[PBEsol+U] lithium titanium oxide (Li₂TiO₃) (Immm), (010)-oriented surface, film thickness 7.9 Å (remark: doubtful: it includes the strain energy of another functional's geometry): specific surface energy = 0.73 J m-2
[GGA-PBEsol] intermetallic Ag₆AlSn (Pmm2), Cd_Ag (site 4 of 4), 1 out of 24 (remark: doubtful: it includes the strain energy of another functional's geometry): energy of substitution = 0.05 eV
[GGA-PBEsol] AlRhTa2O8 (Imm2) (remark: doubtful): εs = 26.4
[HSEsol] Ge₂Sb₂Se₂S₃ (Cm) (remark: doubtful): calculated electronic band gap = 0.45 eV
[r²SCAN] Li3Al2GaO6 (P31m), (10-10) surface, 9.3 Å film: ionization potential (IP) = 6.19 eV
[GGA-PBEsol] magnesium cadmium sulfide (MgCdS₂), (11-20) film, approximately 8 Å thick, {110} in cubic notation, with tellurium replacing the outermost sulfur: average nearest-neighbour interatomic distance = 2.504 Å, out-of-plane distance between the outermost atoms = 7.540 Å, distance from a substituent to the closest unsubstituted atom of the slab = 2.676 Å
[GGA-PBE] rhodium iridium oxide (RhIrO₄) (Cmmm): incompressibility = 250 GPa
[SevenNet-l3i5 (machine-learned potential)] novgorodovaite (CaCH₂O₃Cl), Sc_Ca, 1 out of 4: energy of substitution = 0.36 eV
[PBEsol+D3(BJ)] ferroelectric NaNO₂, (010)-oriented surface, film thickness 10.8 Å: ionization potential (IP) = 6.26 eV
[GGA-PBE] barium indium oxide (Ba₃In₂O₆) (I4/mmm), F_O (next to 1 In), 16.7% F-doped (remark: doubtful): M_tot per cell = 0.444 μ_B, largest local spin magnetic moment μ_spin = 0.252 μ_B
[GGA-PBEsol] cobalt hafnium silicide (Co₂HfSi₂) (I4/mmm): average volume per atom = 13.0 Å^3/atom
[PBE+D3] demicheleite-(I) (BiSI) (Pnma): calculated maximum gap around the Fermi energy = 1.722 eV, calculated HOMO-LUMO gap = 1.722 eV; vs experimental value: band gap 1.5 eV (powder, room-temperature diffuse reflectance)
[GGA-PBE] intermetallic CaMg₂Bi₂, (11-20) film, approximately 10 Å thick: CBM depth below vacuum = 3.48 eV
[r²SCAN] HfSiO₄ (Cmmm): average volume per atom = 10.1 Å^3/atom; vs experimental value: HfSiO4 (I41/amd): volume 10.73 Å³/atom (diffraction)
[r²SCAN+D3(BJ)] hafnium zirconium tin sulfide (HfZr₂SnS₈) (Cm), sheet, thickness 1 layer: me* = 0.39 m₀
[r²SCAN] MoNiP (P-62m): N(E) within ~0.4 eV of EF = 0.613 states/eV per atom
[GGA-PBEsol] zinc-blende GaBi, neutral v_Bi, 32 atoms/cell: average nearest-neighbor outward relaxation at the defect site = -0.853 Å, maximum displacement of a host atom from its unrelaxed position = 0.853 Å
[r²SCAN] Nb2WO8 (Cmmm) (remark: doubtful: it includes the strain energy of another functional's geometry): alloy formation enthalpy from the Cmmm parent compounds W₃O₈ and Nb₃O₈ = -162.2 meV per atom
[GGA-PBEsol] NaTh (Cmmm): average volume per atom = 32.0 Å^3/atom
[PBE+D3(BJ)] MoSeTe (P2₁/m), sheet, thickness 1 layer: electron work function = 4.66 eV
[GGA-PBE] AlSb (F-43m), (110) surface, 17.6 Å film: average nearest-neighbour interatomic distance = 2.683 Å, slab thickness d between the centres of the outermost atoms = 15.94 Å, min. internuclear distance = 2.661 Å
[PET-MAD-S 1.6 (machine-learned potential)] sodium cadmium chloride (Na₂CdCl₄) (Pbam), (010)-oriented surface, film thickness 5.9 Å: specific surface energy = 0.27 J m-2
[SCAN] B₂PAs (P-4m2), neutral v_B, 32 atoms/cell (remark: doubtful: the moment doesn't fit the electron count, so bands are partly filled on this k-mesh): M_tot per cell = 1.678 μ_B, largest local spin magnetic moment μ_spin = 0.166 μ_B
[PBE+D3(BJ)] HfAsI (P3m1), neutral v_I, -1% biaxial epitaxial strain on (0001) (ordered-phase indexing), 27-atom simulation cell: calculated maximum gap around the Fermi energy = 0.593 eV, calculated HOMO-LUMO gap = 0.000 eV